Computed values

TiRhAs (F-43m), +2% uniaxial strain along [111] / HSE06 / theoretical band gap: 1.6 eV
SrIr2O6 (P-31m), +1.8% shear strain between [11-20] and [1-100] / r2SCAN / theoretical band gap: 0.0 eV
T′-La2CuO4 (I4/mmm), +2% biaxial strain in the (001) plane / vdW-DF3-opt1 / theoretical band gap: 0.0 eV
luzonite-type In0.75Ga0.25As (P-43m) / PBEsol / theoretical band gap: 0.0 eV; vs measured: In0.75Ga0.25As (alloy, F-43m): band gap = 0.57 eV (13 K, photoluminescence)
MnSnNi10 (C2/m) / HSEsol / theoretical band gap: 0.0 eV
LaPdMgGa2 (F222) / r²SCAN+SOC / theoretical band gap: 0.0 eV
GeSe (P21/m), on the lattice of SnSe / LDA / theoretical band gap: 0.8 eV; vs measured: unstrained GeSe (Pnma): band gap = 1.08 eV (powder, optical reflectance)
sulfur (P3_221), +1.5% uniaxial strain along [0001], other dimensions held / HSE06+D3 / theoretical band gap: 3.3 eV; vs measured: unstrained S (Fddd): band gap = 2.5 eV